First-principles data

formula	space group	case	lab value	theory	remark	result
BaMgAl3 intermetallic	F222	-	-	OFR2	-	volume 25 Å³/atom
cadmium mercury zinc selenide Cd2HgZnSe4	Cm	+0.8% equibiaxial strain in (001)	-	r²SCAN	-	energy relative to the unstrained cell 0.683 meV/atom; mean in-plane stress, positive in tension 0.498 GPa
Pt3Cu2 intermetallic	P-3m1	-	-	MS0	-	density of states within about 0.2 eV of the Fermi level 0.772 states/eV per atom
TaNi4Ga intermetallic	F-43m	-	-	GGA-PBEsol	-	formation energy -0.3 eV/atom
MoNbAl2 intermetallic	P4/mmm	in the unit cell of TiNbAl2	-	r2SCAN+rVV10	-	theoretical band gap 0.0 eV
TaWMo4	Cmmm	-3% biaxial strain in the (010) plane	-	r²SCAN	without LO-TO splitting	highest zone-center phonon 297 cm-1
lithium gallium germanide LiGa2Ge	P4/mmm	-	-	MS-B86bl	-	volume 17 Å³/atom
In2GaAl2N5	Imm2	-	-	GGA-PBEsol	doubtful	mean electronic relative permittivity 6.322; mean lattice thermal conductivity at 300 K 76.44 W/(m K); mean lattice thermal conductivity at 300 K with a single isotope of each element 78.20 W/(m K); long-wavelength refractive index (mean over directions) 2.514
yttrium iron gallium carbide YFe2Ga2C	P4/mmm	-	-	MACE-MPA-0 (machine-learned potential)	-	bulk modulus 136 GPa
rubidium yttrium scandium selenide Rb2YScSe4	P2/m	ε = +2.4% along [001], all other strain components zero	-	r²SCAN	-	theoretical smallest direct gap 1.961 eV
lanthanum aluminum silicide LaAlSi	P-6m2	-	-	AM05+SOC	-	density of states within about 0.2 eV of the Fermi level 0.189 states/eV per atom
strontium magnesium oxide SrMgO2	P4/nmm	-	-	MS2	doubtful	hole mass (harmonic mean over directions) 1.456 m_e
ZrMoSe3Te	P3m1	-	-	r2SCAN+rVV10	-	formation energy -0.8 eV/atom
PtAg3 intermetallic	Pm-3m	+1% strain applied along the [001] axis	-	EAM (force field)	-	energy relative to the unstrained cell 0.352 meV/atom; uniaxial stress, positive in tension 0.707 GPa
LiNbRhTl intermetallic	F-43m	-	-	GGA-PBEsol	-	lowest optical phonon at the zone centre (negative if imaginary) 154.1 cm⁻¹; birefringence (extraordinary less ordinary index) 0.000
Ni6BSn2	Fm-3m	-	-	HSE12	-	density of states within about 0.2 eV of the Fermi level 0.331 states/eV per atom
lanthanum aluminum silver sulfide LaAl4AgS8	R3m	-	-	r²SCAN	-	density 3.528 g/cm³; mean distance to the nearest neighbour 2.426 Å; lattice constant a 7.026 Å; lattice constant c 20.19 Å; mean distance from the Al site to its first shell of neighbours 2.425 Å
titanium germanide Ti2Ge	I4/mmm	-	-	HSE	-	volume 16 Å³/atom
Sn2TiS2Se4	P3m1	-	-	HSE06+D3(BJ)	-	volume 22 Å³/atom
Ga4NP2As	R3m	under an applied pressure of 6 GPa	-	r²SCAN	-	lowest optical phonon at the zone centre (negative if imaginary) 55.98 cm⁻¹
niobium manganese silicide Nb2Mn3Si	R-3m	-	-	GGA-PBEsol	-	volume 13 Å³/atom
magnesium cadmium zinc telluride MgCd2ZnTe4	Cm	-	-	r²SCAN	-	formation energy -0.7 eV/atom
MgTa2Se6	Imm2	-	-	r2SCAN-L	-	volume 25 Å³/atom
Cs2AgAuTiS4	C222	under an applied pressure of 0.5 GPa	-	PET-OMAD-S (machine-learned potential)	-	volume 26 Å³/atom
IrRhAgGa intermetallic	F-43m	-	-	HSE	-	volume 15 Å³/atom
Pt2Ga2Al intermetallic	P-3m1	-	-	r²SCAN	-	density 11.44 g/cm³; mean distance to the nearest neighbour 2.524 Å; lattice constant a 4.240 Å; lattice constant c 5.190 Å; mean distance from the Pt site to its 11 nearest neighbours 2.708 Å
Ti3RuCN3	P4mm	-	-	r²SCAN	-	formation energy -1.2 eV/atom
rock-salt calcium oxide	-	-0.8% strain applied along the [110] axis	unstrained CaO (Fm-3m): volume = 13.94 Å³/atom (298 K, diffraction)	r²SCAN	-	volume 14 Å³/atom
Be2TeO	Cmmm	-	-	GGA-PBEsol	-	highest zone-centre vibration of the computed cell 775.7 cm⁻¹
sodium lithium molybdenum fluoride Na2LiMoF6	Fm-3m	-	-	r²SCAN	-	theoretical band gap 2.3 eV
Na2LaScSeS3	Pm	+1% equibiaxial strain in (010)	-	WC	-	volume 24 Å³/atom
NbIr3 intermetallic	P63/mmc	in the unit cell of WIr3	-	mBEEF	doubtful	density of states within about 0.2 eV of the Fermi level 0.304 states/eV per atom